Ta4Ti3C7 in Cm was studied in PBE, where its density of states within about 0.4 eV of the Fermi level equals 0.293 states/eV per atom. Within PBEsol, MoNbN2 in P-6, #174 (-1% uniaxial deformation along [11-20]) is found to have a density of states within about 0.4 eV of the Fermi level of 0.526 states/eV per atom, an energy relative to the unstrained cell of 0.905 meV/atom and a uniaxial stress, positive in tension of -2.456 GPa. Within LDA, Sn2Si4C5Ge in P3m1, #156 (+2% biaxial strain parallel to (0001), zero out-of-plane strain) is found to have a density of states within about 0.4 eV of the Fermi level of 0.174 states/eV per atom. When unstrained Fe4Sr4O11 (orthorhombic oxygen-vacancy-ordered perovskite, Cmmm) is measured, the ordered moment is 3.55 μB (powder, for Fe, neutron diffraction). Within PBEsol, Fe4Sr4O11 in Cmmm, #65 (-3% strain along [001], no Poisson relaxation) is found to have a density of states within about 0.4 eV of the Fermi level of 0.391 states/eV per atom, a spin polarisation near the Fermi level of -31.04 %, a largest spin moment on one atom of 2.645 μB, an energy relative to the unstrained cell of 9.556 meV/atom and a uniaxial stress, positive in tension of -9.086 GPa. Within vdW-DF-cx, InBN2 in R3 (remark: doubtful) is found to have a density of states within about 0.4 eV of the Fermi level of 0.064 states/eV per atom. NiO in P4/nmm was studied in rev-vdW-DF2, where its density of states within about 0.4 eV of the Fermi level equals 0.860 states/eV per atom. Within PBE, Sn6CuAu2In3 in P-3m1, #164 is found to have a density of states within about 0.4 eV of the Fermi level of 0.403 states/eV per atom. SnRuSe4 in Cmmm was studied in LDA, where its density of states within about 0.4 eV of the Fermi level equals 0.888 states/eV per atom. Within r²SCAN+D3(BJ), ordered ReS0.75SeTe0.25 in Cm, #8 is found to have a density of states within about 0.4 eV of the Fermi level of 0.280 states/eV per atom. Within PBE, VNb2HfO8 in Cmmm, #65 (+1.6% uniaxial deformation along [001]) (remark: doubtful: the average over energy may be far from the value at the Fermi level itself, and can even change the other way) is found to have a density of states within about 0.4 eV of the Fermi level of 0.391 states/eV per atom. Within PBE, Ni8FeMn7 in Fmmm, #69 is found to have a density of states within about 0.4 eV of the Fermi level of 0.816 states/eV per atom, a spin polarisation near the Fermi level of -49.61 %, a shear modulus (Hill average) of 46.01 GPa, a Young's modulus (Hill average) of 125.3 GPa, a largest spin moment on one atom of 3.462 μB and a Poisson's ratio (Hill average) of 0.361. Within r²SCAN, Fe3Co4PtPd4 in Pmm2 is found to have a density of states within about 0.4 eV of the Fermi level of 0.603 states/eV per atom, a spin polarisation near the Fermi level of -50.78 % and a largest spin moment on one atom of 3.262 μB. Within PBE, NiCo3Si8 in R-3m, #166 ((10-10)-plane biaxial strain: -2%) is found to have a density of states within about 0.4 eV of the Fermi level of 0.269 states/eV per atom, an energy relative to the unstrained cell of 9.720 meV/atom and a mean in-plane stress, positive in tension of -6.186 GPa. δ3-molybdenum mononitride (-1% uniaxial deformation along [0001]) was studied in PBE, where its density of states within about 0.4 eV of the Fermi level equals 0.398 states/eV per atom, its energy relative to the unstrained cell equals 2.056 meV/atom and its uniaxial stress, positive in tension equals -5.956 GPa. NiIrMnNb in Pmm2, #25 (+1% uniaxial deformation along [100]) was studied in PBEsol, where its density of states within about 0.4 eV of the Fermi level equals 0.955 states/eV per atom, its largest spin moment on one atom equals 2.729 μB, its energy relative to the unstrained cell equals 0.950 meV/atom and its uniaxial stress, positive in tension equals 2.506 GPa. Within PBEsol, TiTaHf2O8 in Pmm2, #25 (remark: doubtful) is found to have a density of states within about 0.4 eV of the Fermi level of 0.292 states/eV per atom and a spin polarisation near the Fermi level of 62.18 %.